First-principles data

Q: What does HSE06@PBE give for W2S3Se (space group No. 156) ((0001) in-plane biaxial strain of -1%)?
A: The calculated band-gap energy is 1.29 eV.

Task: estimate the HSE06@PBE result for CdHgPBr (space group Pmm2) (+1.5% uniaxial strain along [010], other dimensions held).
Answer: calculated band-gap energy 1.58 eV

Q: What does DFT (PBE) give for B20 MnSi?
A: The N(E) within ~0.2 eV of EF is 0.629 states/eV per atom, the degree of spin polarisation around EF is -43.52 % and the maximum local spin moment is 0.968 μ_B.
In the lab, it shows an ordered moment of 0.4 μB (cubic B20, for Mn, 0 K).

Q: What does DFT-LDA give for Zn3SeTe2 (space group No. 21) (remark: doubtful: it includes the strain energy of another functional's geometry)?
A: The enthalpy of formation is -0.31 eV per atom.

Q: What does MACE-MPA-0 (machine-learned potential) give for Pb2SiSe4 (space group No. 14) (+1% [001] uniaxial strain)?
A: The elastic strain energy is 0.160 meV per atom and the longitudinal stress in uniaxial tension (+) or compression (−) is 0.159 GPa.

Task: estimate the DFT (PBE) result for 14H-SiC (space group No. 156) ((0001) in-plane biaxial strain of +3%).
Answer: cell length a 3.193 Å, unit-cell edge length c 35.28 Å, ρ_calc 2.992 g/cm3, average distance from each atom to its closest neighbor 1.907 Å, minimum first-shell coordination distance d_min of C 1.905 Å and longest C bond length in the first coordination shell 1.945 Å
In experiments on unstrained SiC (P3m1), a = 3.08, c = 35.277 Å (diffraction). In experiments on unstrained SiC (α, P63mc), the density is 3.19 g/cm³ (ceramic).

Q: What does DFT (r2SCAN) give for In2GaAlO6 (space group No. 8) ((100) in-plane biaxial strain of -1.2%)?
A: The longest Al bond length in the first coordination shell is 1.827 Å and the εzz (z normal to the (100) plane) is 1.286 %.

Q: What does GW (G0W0@PBE) give for NaMgF3 (space group No. 221)?
A: The calculated band-gap energy is 10.36 eV.

Task: estimate the DFT (PBE) result for TaNb3C4 (space group No. 156) (keeping the TaNb3N4 lattice).
Answer: average distance from each atom to its closest neighbor 2.053 Å and average distance from the C site to its 4 nearest neighbors 2.064 Å

Q: What does DFT (r2SCAN) give for cubic perovskite BaMoO3 (space group Pm-3m)?
A: The volume is 13.2 A^3/atom.

Task: estimate the DFT (r2SCAN) result for ErGa2 (space group No. 191) (remark: doubtful: it relaxed to a cell whose proportions differ from the given one's by over 8%).
Answer: net spin moment 0.89 μB/atom

Task: estimate the PBE+D3(BJ) result for bulk Janus 3R-MoSSe.
Answer: volume 18.3 A^3/atom

Q: What does r2SCAN+rVV10 give for hexagonal Na3Sb?
A: The volume is 28.6 A^3/atom.
Experiment gives it a volume of 29.48 Å³/atom (diffraction).

Task: estimate the optB86b-vdW result for Hf2Ag (space group No. 139).
Answer: N(E) within ~0.2 eV of EF 0.421 states/eV per atom and Fermi velocity averaged over the Fermi surface 4.629 10⁵ m/s

Q: What does DFT (r2SCAN) give for BaLu2Ni2O7 (space group No. 12)?
A: The calculated Eg sampled on the k-grid (possibly larger than the full-zone gap, set to 0 when less than 0.1 eV) is 0.00 eV.

Task: estimate the hybrid DFT (HSE06) result for Ge5S2Se3 (space group No. 12).
Answer: calculated band-gap energy 0.16 eV

Q: What does HSE03 give for InGaZnO4 (space group R3m) (-0.75% biaxial strain in the (0001) plane)?
A: The calculated band-gap energy is 2.57 eV.
When unstrained InGaZnO4 (R-3m) is measured, the band gap is 3.5 eV (single crystal).

Task: estimate the DFT (PBE) result for WCrO6 (space group No. 99).
Answer: ρ_calc 4.958 g/cm3, average distance from each atom to its closest neighbor 1.732 Å, cell length a 5.134 Å, unit-cell edge length c 4.216 Å and average distance from the Cr site to its 5 nearest neighbors 1.756 Å

Q: What does MACE-MPA-0 (machine-learned potential) give for Hg3P2 (space group No. 224)?
A: The volume is 25.6 A^3/atom.

Q: What does PET-OMat-S+D3(BJ) (machine-learned potential) give for Cd4SiS6 (space group No. 9)?
A: The enthalpy of formation is -0.73 eV per atom.

Q: What does hybrid DFT (HSE06) give for AlBAs2 (space group No. 187)?
A: The calculated band-gap energy is 0.00 eV.

Q: What does PET-OMAD-S (machine-learned potential) give for HfTiCN (space group No. 123)?
A: The lowest zone-center optical phonon frequency (negative if imaginary) is 219.8 cm⁻¹.

Task: estimate the DFT (r2SCAN) result for Ru3Ir (space group No. 25) ((010) in-plane biaxial strain of -0.75%).
Answer: cell length a 2.695 Å, b 4.310 Å, unit-cell edge length c 4.674 Å, ρ_calc 15.16 g/cm3, average distance from each atom to its closest neighbor 2.656 Å and minimum first-shell coordination distance d_min of Ir 2.661 Å

Task: estimate the DFT (PBE) result for HfWO5 (space group No. 25).
Answer: enthalpy of formation -2.54 eV per atom

Q: What does DFT-LDA give for bcc Cu (external pressure of 9 GPa)?
A: The N(E) within ~0.2 eV of EF is 0.284 states/eV per atom, the Fermi velocity averaged over the Fermi surface is 11.40 10⁵ m/s and the enthalpy difference with respect to the hcp phase is 31.62 meV per atom.

Task: estimate the rev-vdW-DF2 result for WVS2Se2 (space group No. 156) ((0001) in-plane biaxial strain of +1.2%).
Answer: N(E) within ~0.2 eV of EF 0.327 states/eV per atom, degree of spin polarisation around EF -47.25 %, maximum local spin moment 0.730 μ_B, elastic strain energy 3.659 meV per atom and average of the two in-plane principal stresses (tension taken as positive) 2.628 GPa

Task: estimate the MACE-MPA-0 (machine-learned potential) result for 1H-CaAlSi (space group No. 187) ((0001) in-plane biaxial strain of +1.5%).
Answer: lowest zone-center optical phonon frequency (negative if imaginary) 93.41 cm⁻¹

Q: What does MACE-MPA-0 (machine-learned potential) give for NbMnN (space group No. 119)?
A: The lowest zone-center optical phonon frequency (negative if imaginary) is 137.1 cm⁻¹.

Q: What does DFT (PBE) give for NaNO3 (space group No. 160) (remark: without LO-TO splitting)?
A: The highest Γ-point phonon frequency is 1349 cm⁻¹.
In the lab, NaNO3 (R-3c) shows a highest zone-centre phonon of 1384 cm⁻¹ (powder, film, micro-Raman).

Task: estimate the r2SCAN+D3(BJ) result for WMo3Se8 (space group P-6m2) (+3% shear strain between [0001] and [11-20]).
Answer: elastic strain energy 0.938 meV per atom and σ_shear 0.469 GPa

Task: estimate the DFT (PBE) result for SiO2 (space group C2/c) (+1.6% biaxial strain in the (010) plane, other dimensions held).
Answer: elastic strain energy 1.982 meV per atom and average of the two in-plane principal stresses (tension taken as positive) 1.496 GPa

Task: estimate the MACE-MPA-0 (machine-learned potential) result for FeCoSi4 (space group No. 166) (ε_biax = +2.4% in the (0001) plane, all other strains zero).
Answer: elastic strain energy 16.50 meV per atom and average of the two in-plane principal stresses (tension taken as positive) 7.921 GPa